When ordered Hf0.5Zr0.5 in P-6m2 (biaxial ε_∥ = -4.5%, (0001) plane) is calculated with LDA, the D(E) averaged from about 0.2 eV below to about 0.2 eV above E_F is 1.072 states/eV per atom and the ⟨v_F⟩ is 3.093 10⁵ m/s.

We ran LDA on ordered Hf0.25Zr0.75S2 in P-43m and found that its formation energy from the elements is -1.6 eV/atom.

When Pb4SSeTe2 in Pmm2 (biaxial ε_∥ = -1.6%, (010) plane) is calculated with GGA-PBE, the calculated minimum direct band gap is 0.365 eV.

Measurements on Si0.5Ge0.5 (diamond-type random alloy, Fd-3m) find a highest zone-centre phonon of 490 cm⁻¹ (film, 300 K, Raman scattering). When ordered Si0.5Ge0.5 in Cm (under 0.5 GPa pressure) is calculated with Tersoff (force field) (remark: without LO-TO splitting), the highest Γ-point phonon frequency is 515 cm^-1.